Computed values

When AuRhS$_{2}$ (space group R$\bar{3}$m, No. 166) is calculated with r²SCAN, the elastic constant C13 is 92.08 GPa, the elastic constant C33 is 328.1 GPa, the elastic constant C44 is 19.95 GPa, the Poisson's ratio (Hill average) is 0.357, the longitudinal speed of sound in a polycrystal is 4.552 km/s and the transverse speed of sound in a polycrystal is 2.144 km/s.
We ran HSE on Ba$_{2}$MgSeO$_{6}$ (space group Fm$\bar{3}$m, No. 225) and found that its bulk modulus is 129 GPa.
We ran r²SCAN on In$_{4}$GaSb$_{5}$ (space group Imm2, No. 44) and found that its lowest optical phonon at the zone centre (negative if imaginary) is 37.82 cm⁻¹.
When Hf$_{2}$AlC (space group C2/m, No. 12) is calculated with HISS, the volume is 16 Å³ per atom.
We ran PET-MAD-S 1.6 (machine-learned potential) on HfPtSi (space group F$\bar{4}$3m, No. 216) (+2% [001] uniaxial strain) and found that its volume is 19 Å³ per atom. When unstrained HfPtSi (Pnma) is measured, the volume is 15.91 Å³/atom (diffraction).
When Pt$_{7}$Ni (space group Fm$\bar{3}$m, No. 225) (ε$_{biax}$ = -1% in the (001) plane) is calculated with GGA-PBEsol, the volume is 14 Å³ per atom.
We ran MACE-MPA-0 (machine-learned potential) on NbAuAl (space group P$\bar{6}$m2, No. 187) and found that its energy of formation is -0.3 eV per atom.
We ran GGA-PBEsol on WC-type NbN (space group P$\bar{6}$m2, No. 187) (ε$_{biax}$ = -3% in the (10$\bar{1}$0) plane) and found that its volume is 10 Å³ per atom. Experimentally, unstrained NbN (P-6m2) has a volume of 10.44 Å³/atom (diffraction).
When HfSn2Se6 (space group C2/m) is calculated with rVV10, the shear modulus (Hill average) is 16.16 GPa, the Young's modulus (Hill average) is 41.89 GPa and the Poisson's ratio (Hill average) is 0.296.
We ran DFT-LDA on Sr$_{2}$PdAl$_{2}$Ga (space group P$\bar{6}$m2, No. 187) and found that its energy of formation is -0.5 eV per atom.
We ran r2SCAN+SOC on KICl2 (space group P63/mmc) and found that its theoretical smallest direct gap is 2.028 eV.
We ran GGA-PBEsol on YGa4AlN6 (space group P3m1) and found that its static permittivity is 12.
When Ga$_{3}$BN$_{2}$P$_{2}$ (space group P$\bar{4}$m2, No. 115) is calculated with GGA-PBEsol, the theoretical band gap is 0.2 eV.
When Ti$_{2}$Al$_{5}$Ag (space group Amm2, No. 38) is calculated with GGA-PBEsol, the volume is 16 Å³ per atom.
When SiGe$_{9}$ (space group I$\bar{4}$m2, No. 119) (+0.8% [110] uniaxial strain) is calculated with r²SCAN, the energy relative to the unstrained cell is 0.487 meV/atom and the uniaxial stress, positive in tension is 0.869 GPa.
We ran r2SCAN+D3(BJ) on Ti$_{3}$GaN$_{2}$ (space group P6$_{3}$/mmc, No. 194) and found that its volume is 12 Å³ per atom.